Task: estimate the DFT (r2SCAN) result for CaAg2Sn2 [Fmmm].
Answer: density of states within about 0.4 eV of the Fermi level 0.352 states/eV per atom and highest zone-centre vibration of the computed cell 197.5 cm⁻¹

Task: estimate the BLYP result for GaPO₄ [No. 82].
Answer: volume 15 Å³ per atom
In the lab, GaPO4 (P3121) shows a volume of 12.60 Å³/atom (173 K, diffraction).

Task: estimate the PET-MAD-S 1.6 (machine-learned potential) result for wurtzite GaP [P63mc] (-1.5% biaxial strain in the (11-20) plane).
Answer: volume 20 Å³ per atom
Experiment gives unstrained GaP (F-43m) a volume of 20.24 Å³/atom (diffraction).

Task: estimate the DFT-PBEsol result for Ba₂Au₄ZnGaIn₂ [No. 21] (+1% biaxial strain in the (001) plane).
Answer: lowest optical phonon at the zone centre (negative if imaginary) 23.01 cm⁻¹

Task: estimate the hybrid DFT (HSE06) result for HfS₂ [No. 227].
Answer: calculated smallest direct gap 1.420 eV

Task: estimate the DFT (r2SCAN) result for ZrSnGe₂O₈ [No. 44] (remark: without LO-TO splitting).
Answer: highest zone-center phonon frequency 838 cm⁻¹

Q: What does DFT (r2SCAN) give for V2GaC [R-3m]?
A: The resistivity from phonons at 300 K (in the basal plane) is 24.60 μΩ cm, the resistivity from phonons at 300 K (along c) is 24.59 μΩ cm, the electron-phonon coupling constant λ is 0.399 and the electrons' mean free path at 300 K is 5.319 nm.

Q: What does DFT-PBEsol give for SnPbScI₇ [No. 8]?
A: The volume is 38 Å³ per atom.

Q: What does hybrid DFT (HSE06) give for SrCuGe3 [I4mm] (remark: without LO-TO splitting)?
A: The highest zone-center phonon frequency is 228 cm⁻¹.

Q: What does DFT (r2SCAN) give for Ba₂TeSe₂S [No. 1]?
A: The density is 4.731 g/cm³, the lattice constant a is 5.013 Å, the lattice constant b is 5.484 Å and the lattice constant c is 8.698 Å.

Q: What does DFT (r2SCAN) give for BaTa₂O₆ [No. 123]?
A: The formation energy is -3.2 eV per atom.

Q: What does r²SCAN+rVV10 give for Heusler MgNi₂In?
A: The formation energy is -0.2 eV per atom.